First-principles data

Ga3P2As (I-4m2), -2% biaxial strain in the (001) plane / HSE06 / mean atomic volume: 21 A^3/atom
TaMn4Pt (#216) / MS0 / mean atomic volume: 12 A^3/atom
YVS4 (#88) / r2SCAN / frequency of the lowest Γ-point optical mode (negative values denote imaginary frequencies): 73.76 cm-1
InB3N4 (Pm) / MGGAC / computed direct gap Eg,dir: 0.534 eV
MgRh2In (#123) / PBEsol / mean ρ0 × λ over crystal directions: 12.57 10⁻¹⁶ Ω m² / basal-plane ρλ: 12.51 10⁻¹⁶ Ω m² / ρ0λ along c: 12.68 10⁻¹⁶ Ω m² / Poisson's ratio (Voigt–Reuss–Hill average): 0.282 / speed of sound (longitudinal, polycrystalline): 5.308 km s⁻¹ / polycrystalline shear wave velocity: 2.925 km s⁻¹
Cs3WO3F3 (#146) / LDA / mean atomic volume: 20 A^3/atom
Nb3CuAg (#107) / HISS / mean atomic volume: 17 A^3/atom
CB4Cl6O (R3m), at 4.5 GPa / LDA / mean atomic volume: 16 A^3/atom [experiment: CB4Cl6O (R3m) at ambient pressure: volume 22.69 Å³/atom (292 K, diffraction)]
KIBr2 (#194) / MACE-MPA-0 (machine-learned potential) / E_form: -1.1 eV/atom
PbTe2 (Pnnm) / PBEsol (remark: without LO-TO splitting) / top zone-centre optical mode: 179 cm-1
LaZn (#74) / PBEsol / mean atomic volume: 24 A^3/atom [experiment: LaZn (Pm-3m): volume 26.37 Å³/atom (diffraction)]
InGa3Te2Se2 (#160), +1% biaxial strain in the (0001) plane, other dimensions held / r2SCAN+D4 / total energy per atom referenced to zero strain: 1.757 meV per atom / average of the two in-plane principal stresses (tension taken as positive): 0.958 GPa
ScNbP2 (#166), on the lattice of ScZrP2 / r2SCAN / near-Fermi-level density of states (DOS, window half-width ≈ 0.2 eV): 0.418 states/eV per atom / mean Fermi velocity ⟨vF⟩: 4.564 10⁵ m/s
CuZnAs (#186), +2.4% biaxial strain in the (11-20) plane, other dimensions held / HSE12s / total energy per atom referenced to zero strain: 9.603 meV per atom / average of the two in-plane principal stresses (tension taken as positive): 3.269 GPa
Pd4PtAg4 (#139), +1% uniaxial strain along [001] / PBEsol / frequency of the lowest Γ-point optical mode (negative values denote imaginary frequencies): 105.5 cm-1
La3HfSc2Ga6 (Cmmm) / r2SCAN / near-Fermi-level density of states (DOS, window half-width ≈ 0.4 eV): 0.601 states/eV per atom / frequency of the highest optical mode at Γ in the computed cell: 228.4 cm-1